PdCu3Au4 in P4/mmm
functional: r2SCAN
energy of formation: -0.08 eV per atom

CaAl2O4 in P6_322
functional: r2SCAN
net moment: 0.00 μB per atom

Zr2TcAl3(10-10) surface in P6_3/mmc
functional: r2SCAN
work function: 3.63 eV

MgGa2GeN4 in Pmn2_1
functional: r2SCAN+rVV10
density: 5.29 g/cm³
energy above competing phases: 4 meV/atom
cohesive energy: 4.64 eV/atom

rock-salt YAs in Fm-3m
functional: r2SCAN
energy of formation: -1.82 eV per atom
expt.: formation enthalpy -1.68 eV/atom (298 K, thermochemical tables)

orthorhombic BaSi2 in Pnma, (100) surface
functional: r2SCAN
surface energy: 0.53 J/m²

K2LiAlH6 in R-3m
functional: r2SCAN
density: 1.62 g/cm³
energy above competing phases: -21 meV/atom
cohesive energy: 2.46 eV/atom
expt.: density 1.571 g/cm³

InV4Te8 in C2/m, double counting: fixed, bands: r2scan, kelvin: 600
functional: r2SCAN+DMFT at 600 K with a fixed double counting, paramagnetic
paramagnet's gap by DMFT: 0.0 eV
lasting local moment by DMFT: 1.91 μB
instantaneous local moment by DMFT: 2.469 μB